compound & space group & system & theory & remark & result & experiment \\
\hline
intermetallic NbAu5 & Cmmm & - & r²SCAN+D3(BJ) & - & near-Fermi-level density of states (DOS, window half-width ≈ 0.2 eV) 0.786 states/eV per atom & - \\
InAlSb2 & P-4m2 & +0.8% biaxial strain in the (001) plane & HSE06 & - & mean atomic volume 32 Å³/atom & - \\
thallium silver iridium chloride Tl2AgIrCl6 & P-3m1 & - & PET-OMat-S (machine-learned potential) & without LO-TO splitting & top zone-centre optical mode 305 cm-1 & - \\
calcium selenide CaSe2 & C2/c & - & PBE0 & - & calculated VBM–CBM gap 2.0 eV & - \\
MgCdZn2 & Cmmm & - & BEEF-vdW & - & mean atomic volume 19 Å³/atom & - \\
strontium gallium niobium oxide Sr2GaNbO6 & Fm-3m & - & DD-r²SCANH+SOC & - & calculated VBM–CBM gap 5.7 eV & Sr2GaNbO6 (I4/m): band gap 3.8 eV (powder, diffuse reflectance) \\
Cd5SSeTe3 & R3m & - & PBEsol & doubtful: the gap is so narrow that the bands may be crossed or inverted & calculated VBM–CBM gap 0.1 eV & - \\
B1 Ca3 N3 & P4/mmm & - & HSEsol & - & calculated minimum direct band gap 1.358 eV & - \\